When unstrained NiGe (Pnma) is measured, the volume is 13.40 Å³/atom (diffraction).
Task: estimate the r²SCAN result for orthorhombic nickel germanide (Pnma, orthorhombic) (uniaxial strain ∥ [010]: -1.5%).
Answer: volume 13.3 Å³ per atom

Q: What does PBEsol give for AuFrSe (Cmcm, orthorhombic)?
A: The mean electronic relative permittivity is 4.906 and the long-wavelength refractive index (mean over directions) is 2.215.

Q: What does HSE06 give for LiPt5 (P4/mmm, tetragonal)?
A: The calculated band gap is 0.00 eV.

Task: estimate the r²SCAN result for As2Ba2Mg2O (I4/mmm, tetragonal).
Answer: formation energy -1.64 eV per atom

Q: What does HLE17 give for InSbO3 (R3m)?
A: The electron effective mass is 0.47 electron masses.

Task: estimate the PBEsol result for AlBiGaSb (Cc, monoclinic).
Answer: shear modulus (Hill average) 25.70 GPa, Young's modulus (Hill average) 65.24 GPa, highest zone-centre vibration of the computed cell 303.0 cm⁻¹, energy of mixing from GaAlBi2 and GaAlSb2 in the I-42d structure 3.767 meV/atom, Poisson's ratio (Hill average) 0.270 and longitudinal speed of sound in a polycrystal 3.731 km/s

Q: What does HSE06 give for MgCuNi2C (P4/mmm)?
A: The density of states within about 0.2 eV of the Fermi level is 0.288 states/eV per atom.

Q: What does HSE06 give for CoGe4Pd (R-3m, rhombohedral) (biaxial ε∥ = -3%, (0001) plane) (remark: doubtful)?
A: The energy relative to the unstrained cell is 19.50 meV/atom.

Task: estimate the r²SCAN result for GeSi9C2 (Pmm2) (+2.4% uniaxial strain along [100], other dimensions held).
Answer: lowest optical phonon at the zone centre (negative if imaginary) 91.01 cm⁻¹

Task: estimate the HSE06 result for AsGa2InN2 (Imm2, orthorhombic) ((001)-plane biaxial strain: +1.5%, cell clamped out of plane).
Answer: density of states within about 0.2 eV of the Fermi level 0.075 states/eV per atom, energy relative to the unstrained cell 5.978 meV/atom and mean in-plane stress, positive in tension 3.878 GPa

Task: estimate the PBEsol result for orthorhombic lanthanum yttrium oxide (biaxial ε∥ = +1.2%, (001) plane) (remark: without LO-TO splitting).
Answer: highest zone-center phonon 596 cm⁻¹

Q: What does r²SCAN give for BaAgBiTe3 (P21/m)?
A: The volume is 35.1 Å³ per atom.

Q: What does r²SCAN give for AlCdNaSSe3Zn (P1, triclinic)?
A: The static dielectric constant is 8.4.

Task: estimate the HSE06+BSE result for BaCaS2 (R-3m, rhombohedral) (using the SrCaS2 cell parameters).
Answer: refractive index at 589 nm with excitons 2.519

Q: What does r²SCAN give for AuNi7 (Fm-3m, cubic)?
A: The density is 10.94 g/cm³, the mean distance to the nearest neighbour is 2.536 Å, the lattice constant a is 7.173 Å and the mean distance from the Au site to its 12 nearest neighbours is 2.536 Å.

Q: What does LDA give for Ba2Li (I4/mcm)?
A: The density of states within about 0.2 eV of the Fermi level is 1.382 states/eV per atom.

Task: estimate the MACE-MPA-0 (machine-learned potential) result for paramontroseite vanadium dioxide (biaxial ε∥ = +1%, (001) plane) (remark: doubtful: it relaxed to a cell whose proportions differ from the given one's by over 8%).
Answer: lowest optical phonon at the zone centre (negative if imaginary) 65.52 cm⁻¹

Q: What does LDA give for CuTa2Zr2 (I4/mmm, tetragonal)?
A: The volume is 17.8 Å³ per atom.

Task: estimate the sX-LDA result for LaLuO7Si2 (C2, monoclinic) (using the YLuSi2O7 cell parameters).
Answer: calculated smallest direct gap 6.469 eV

Q: What does r²SCAN give for BrINa4O (I4mm, tetragonal)?
A: The formation energy is -1.59 eV per atom.

Q: What does WC give for Cr3N4Ti (Pm-3m, cubic) (remark: not the ground state; doubtful: it includes the strain energy of another functional's geometry)?
A: The energy of mixing from TiN and CrN in the Fm-3m structure is -44.36 meV/atom.

In experiments on unstrained Ca3WO6 (P21/c), the band gap is 3.6 eV (powder, diffuse reflectance).
Q: What does HSE06 give for double perovskite tricalcium tungstate (biaxial ε∥ = -1.2%, (100) plane)?
A: The calculated band gap is 4.77 eV.

Task: estimate the LDA result for HfZr2 (P6/mmm).
Answer: density of states within about 0.2 eV of the Fermi level 0.787 states/eV per atom, mean Fermi velocity 3.825 10⁵ m/s, Drude plasma energy (mean over directions) 4.274 eV, Drude plasma energy (in the basal plane) 4.164 eV, Drude plasma energy (along c) 4.488 eV and resistivity times mean free path, ρλ (mean over directions) 13.21 10⁻¹⁶ Ω m²

Q: What does PBEsol give for CaFe3Si6Sr2 (C2/m, monoclinic)?
A: The bulk modulus is 95 GPa.